First-principles data

We ran r2SCAN meta-GGA on KTi12Se16 [P-1] and found that its calculated energy band gap is 0.00 eV.

We ran HSE06 hybrid DFT on CaAl₂O₄ (monocalcium aluminate) [P2₁, monoclinic] and found that its calculated energy band gap is 6.01 eV.

We ran HSE06 hybrid DFT on NiSO₄ (nickel(II) sulfate) [Cmcm, orthorhombic] and found that its calculated energy band gap is 4.98 eV.

When monoclinic sodium nickel oxide is calculated with HSE06 hybrid DFT, the calculated energy band gap is 1.94 eV.

We ran HSE06 hybrid DFT on Ba₄OCl₆ (barium oxychloride) [P6₃mc, hexagonal] and found that its calculated energy band gap is 5.95 eV.

In experiments on Ru2Th (Fd-3m), the band gap is 0 eV (a metal, no gap). When C15 Ru₂Th (spin polarisation off) is calculated with r2SCAN meta-GGA, the calculated energy band gap is 0.00 eV.

Measurements on LiTaO3 (R3c) find a band gap of 4.8 eV. When ferroelectric lithium tantalate is calculated with HSE06 hybrid DFT, the calculated energy band gap is 5.43 eV.

We ran r2SCAN meta-GGA on Ga₂CuAsS₂ [I4̄m2, tetragonal] and found that its calculated energy band gap is 0.40 eV.

Experiment gives Hg3Te2Cl2 (I213) a band gap of 2.63 eV (295 K, absorption edge). When Hg₃Te₂Cl₂ [I2₁3, cubic] is calculated with HSE06 hybrid DFT, the calculated energy band gap is 2.78 eV.

We ran HSE06 hybrid DFT on ZnBa₂P₂ [Ibam, orthorhombic] and found that its calculated energy band gap is 1.21 eV.

When HfTe₄ [P4/mcc, tetragonal] is calculated with HSE06 hybrid DFT, the calculated energy band gap is 0.00 eV.

Experiment gives BaSe3 (P-421m) a band gap of 1.6 eV (powder, optical absorption edge). When BaSe3 [P-421m] is calculated with HSE06 hybrid DFT, the calculated energy band gap is 1.90 eV.